fluorite-type ScH2 (Fm-3m) / r2SCAN / volume: 9 Å³ per atom; vs measured: volume = 9.12 Å³/atom (diffraction)
monoclinic ordered Sb2Te1.5Se1.5 (Cm, #8) / r2SCAN / volume: 31 Å³ per atom
LaNiPN (P4/nmm) / r2SCAN / volume: 15 Å³ per atom
orthorhombic FeCoSi (Pnma, #62) / r2SCAN / volume: 11 Å³ per atom
monoclinic Sb2AsS2 (C2/m, #12) / r2SCAN+rVV10 / volume: 25 Å³ per atom; vs measured: volume = 24.04 Å³/atom (diffraction)
β-VTeO4 (P21/c) / r2SCAN / volume: 14 Å³ per atom; vs measured: volume = 13.41 Å³/atom (diffraction)
Ti2SnO6 (P-31m) / r2SCAN / volume: 11 Å³ per atom
spinel cobalt rhodium oxide / r2SCAN / volume: 11 Å³ per atom